crystal	space group	system	functional	remark	top zone-centre optical mode [cm^-1]	measured
In2AgCuSe2Te2	P1, no. 1	-	GGA-PBEsol	without LO-TO splitting	201	-
Nb5Ru	P4/mmm	+0.8% uniaxial strain along [100]	HSE	without LO-TO splitting	253	-
AuAgZr	I4mm, no. 107	-	HSE	without LO-TO splitting	195	-
AlW	Fd-3m, no. 227	-	EAM (force field)	without LO-TO splitting	264	-
InHf3N	Pm-3m, no. 221	in the unit cell of Ti3InN	MACE-MPA-0 (machine-learned potential)	without LO-TO splitting	567	-
ordered Mg0.2Zn0.8Se0.6Te0.4	Cm, no. 8	biaxial ε_∥ = +1%, (001) plane	r²SCAN	without LO-TO splitting	289	-
Ni4CoMn	Pmm2, no. 25	under 20 GPa	r²SCAN	without LO-TO splitting	328	-
ScAu5	P-62m	-	HSE	without LO-TO splitting	199	-
alpha-AgGaO2	R-3m	+2% uniaxial strain along [11-20]	r²SCAN	without LO-TO splitting	666	unstrained AgGaO2 (3-layer polytype, R-3m): highest zone-centre phonon = 674 cm⁻¹ (powder, Raman)
CuAsTe	Pnma, no. 62	-	r²SCAN	without LO-TO splitting	243	-
In2CdSiO6	R-3, no. 148	-	GGA-PBEsol	without LO-TO splitting	712	-
SnSe	P6_3mc, no. 186	-	r²SCAN+rVV10	without LO-TO splitting	209	-
PdRuZr2	Fm-3m, no. 225	-	HSE	without LO-TO splitting	195	-
Cs2GeF2Cl4	I4/mmm	-	SevenNet-l3i5 (machine-learned potential)	without LO-TO splitting	530	-
W3Mo5	P-4m2	-	PET-OMAD-S (machine-learned potential)	without LO-TO splitting	249	-
Y2BiO2	I4/mmm	-1.2% biaxial strain in the (100) plane	GGA-PBEsol	without LO-TO splitting	540	-
InSrGeH	P3m1, no. 156	-	vdW-DF3-opt2	without LO-TO splitting	1014	-
ordered In0.5Ga0.5As0.5Sb0.5	Pmm2, no. 25	-	DFT-LDA	without LO-TO splitting	240	-
NbZrF6	Fm-3m, no. 225	-	SevenNet-l3i5 (machine-learned potential)	without LO-TO splitting	512	-
VAg2PO6	C2/m, no. 12	biaxial ε_∥ = -2%, (010) plane	GGA-PBEsol	without LO-TO splitting	1048	-
Cs2HgGeSe4	I-4	-	DFT-LDA	without LO-TO splitting	265	-
AlRbTe2	I4/mcm, no. 140	-	PET-MAD-S 1.6 (machine-learned potential)	without LO-TO splitting	347	-
AlBa3O	Pm-3m, no. 221	-	GGA-PBEsol	without LO-TO splitting	154	-
Bi2In2CuAg	F222, no. 22	-	HSE	doubtful: it relaxed to a cell whose proportions differ from the given one's by over 8%; without LO-TO splitting	150	-